[HSE06@PBE] vacancy-ordered double perovskite Cs2SnCl6 (space group Fm-3m), at 1.5 GPa: calculated band-gap energy = 3.81 eV [experimental value: Cs2SnCl6 (vacancy-ordered double perovskite, Fm-3m) at ambient pressure: band gap 3.9 eV]
[r²SCAN] CaAlSiH (space group P3m1): average volume per atom = 17.5 Å^3/atom
[r²SCAN] KLi3Br4 (space group Pm-3m): average volume per atom = 25.7 Å^3/atom
[GGA-PBEsol] B₃P₂N (space group Imm2, no. 44): average distance from N to its 4 nearest neighbors = 1.649 angstrom
[GGA-PBEsol] TiAl2 (space group Fm-3m): average DOS within approximately ±0.2 eV of the Fermi level = 0.635 states/eV per atom, average v_F = 4.149 10⁵ m/s, Hill-averaged shear modulus G_H = 8.05 GPa, Young's modulus E in the Hill approximation = 23.33 GPa, elastic tensor component C11 = 87.84 GPa, elastic tensor component C12 = 69.36 GPa
[GGA-PBEsol] aluminum arsenide (AlAs), [110] axis strained uniaxially by -1.5%: compression modulus = 75 GPa [experimental value: unstrained AlAs (zincblende, F-43m): bulk modulus 74 GPa]
[PET-OMAD-S (machine-learned potential)] CdZnSe2 (space group P3m1): ΔH_f = -0.59 eV atom⁻¹
[GGA-PBEsol] KYS2 (space group R-3m), at 6 GPa: lattice constant a = 3.870 angstrom, unit cell dimension c = 20.87 angstrom, mass per unit volume = 3.535 g/cm3, mean distance to the closest neighbouring atom = 2.759 angstrom, minimum first-shell coordination distance d_min of S = 2.679 angstrom, first-shell S bond distance (max.) = 2.679 angstrom [experimental value: KYS2 (R-3m) at ambient pressure: a = 4.022, c = 21.884 Å (293 K, diffraction)]
[GLLB-SC] rock-salt lithium chloride (space group Fm-3m, no. 225): electron effective mass = 0.49 m0
[rSCAN] delafossite AgRhO₂: electron effective mass = 0.46 m0
[r²SCAN] W₃Re (space group P4₂/mmc, no. 131): average DOS within approximately ±0.2 eV of the Fermi level = 0.725 states/eV per atom, Hill-averaged shear modulus G_H = 139.8 GPa, Young's modulus E in the Hill approximation = 367.3 GPa, elastic tensor component C11 = 602.1 GPa, elastic tensor component C12 = 192.2 GPa, elastic tensor component C13 = 189.6 GPa
[r²SCAN] NbRu2Al (space group P4/mmm): average volume per atom = 14.6 Å^3/atom [experimental value: NbRu2Al (Fm-3m): volume 14.43 Å³/atom (diffraction)]